Calculated properties

tungsten ruthenium silicide WRuSi in No. 189 | r2SCAN+rVV10 | density of states at the Fermi level: 1.137 states/eV per atom
intermetallic NiRuAl$_2$ in No. 123 | PBEsol | elastic constant C13: 125.7 GPa | elastic constant C33: 335.3 GPa | elastic constant C44: 115.8 GPa | Drude plasma energy (mean over directions): 5.061 eV | Drude plasma energy (in the basal plane): 5.287 eV | Drude plasma energy (along c): 4.575 eV
24R-SiC | r2SCAN | volume: 10.3 Å³/atom; vs measured: volume = 10.37 Å³/atom (24-layer polytype, diffraction)
Ga$_3$PAsSb in No. 156, biaxially strained by -1.5% in the (0001) plane | LDA | calculated band gap: 0.00 eV
tantalum vanadium oxide TaVO$_5$ in No. 107, 4 GPa | GLLB-SC | calculated smallest direct gap: 1.418 eV
intermetallic ZnGa$_2$ in No. 123 | PBE | density: 6.205 g/cm³ | mean distance to the nearest neighbour: 2.676 Å | lattice constant a: 2.937 Å | mean distance from the Zn site to its 12 nearest neighbours: 2.842 Å
titanium chromium phosphide TiCrP in No. 189 | PBE | density of states within about 0.2 eV of the Fermi level: 0.526 states/eV per atom
intermetallic TiMoCu$_4$ in No. 216, same cell size and shape as TiMoCo$_4$ | PBEsol | net magnetic moment: 0.02 μB/atom
vanadium fluoride V$_2$F in No. 69, same cell size and shape as Ta$_2$F | PBEsol | lowest optical phonon at the zone centre (negative if imaginary): 112.5 cm⁻¹
In$_3$AsSb$_2$ in No. 44 | PBEsol | longest distance from As to its first shell of neighbours: 2.682 Å
ZrTi2 in P6/mmm, +1% biaxial strain in the (0001) plane | EAM (force field) | volume: 19.8 Å³/atom
L12 Ni3Pt in Pm-3m | LDA | volume: 11.3 Å³/atom
In$_2$NP in No. 160, biaxially strained by +2% in the (0001) plane | PET-OMAD-S (machine-learned potential) | energy relative to the unstrained cell: 7.528 meV/atom | mean in-plane stress, positive in tension: 2.919 GPa
Hf$_3$Si$_3$N$_8$ in No. 5 | PBEsol (remark: doubtful) | hole mass (harmonic mean over directions): 1.331 m_e
alpha-LiGaO$_2$, +1.2% uniaxial strain parallel to [11$\bar{2}$0] | r2SCAN | mean electron effective mass: 0.41 m_e
CuPt-ordered Ga$_2$PAs in No. 160 | GFN1-xTB (tight binding) (remark: without LO-TO splitting) | highest zone-center phonon frequency: 303 cm-1